1. trigonal MoInO4 (P-3m1): PET-OMat-S (machine-learned potential) frequency of the lowest Γ-point optical mode (negative values denote imaginary frequencies) 25.08 1/cm
2. C5H10N10O2 (P-1): rVV10 volume 10.1 Å³/atom; vs observed: volume 10.41 Å³/atom (100 K, diffraction)
3. orthorhombic CaCoRh4P2 (Immm): DFT-r2SCAN heat of formation -0.71 eV/atom
4. Cs2LiInCl6 (Fm-3m): DFT (LDA) (remark: doubtful) reciprocal of the direction-averaged inverse hole effective mass 1.375 m₀
5. tetragonal Pd5PbSb (P4/mmm): BEEF-vdW volume 18.8 Å³/atom
6. monoclinic SrZn2YTe4 (P2/m): DFT-r2SCAN average distance from the Zn site to its 6 nearest neighbors 3.018 Å
7. BaSn3S4 (Cmmm), on the lattice of BaPb3S4: DFT-r2SCAN bulk modulus B_0 45 GPa
8. rhombohedral LiLuTe2 (R-3m): TASK reciprocal of the direction-averaged inverse hole effective mass 0.403 m₀
9. orthorhombic Cu2HgSiS2Te2 (Fmm2): DFT-HSE06 calculated E_g (direct) 0.806 eV
10. rhombohedral Hg3BeS4 (R3m): Hartree-Fock calculated E_g (direct) 7.196 eV
11. tetragonal Y2Pt2O5 (P4_2/m): DFT-PBEsol C33 318.5 GPa, C44 39.28 GPa, VRH Poisson's ratio 0.357, longitudinal acoustic velocity (polycrystalline average) 4.893 km s⁻¹, transverse elastic wave velocity in the polycrystal 2.305 km s⁻¹, θ_D from the mean sound velocity 333.9 K
12. ZnPd3 (P63/mmc), on the lattice of MnPd3: DFT-r2SCAN electronic density of states near the Fermi level (within about 0.2 eV) 0.970 states/eV per atom, C11 154.1 GPa, C12 170.0 GPa, C13 112.6 GPa, C33 227.2 GPa, C44 15.75 GPa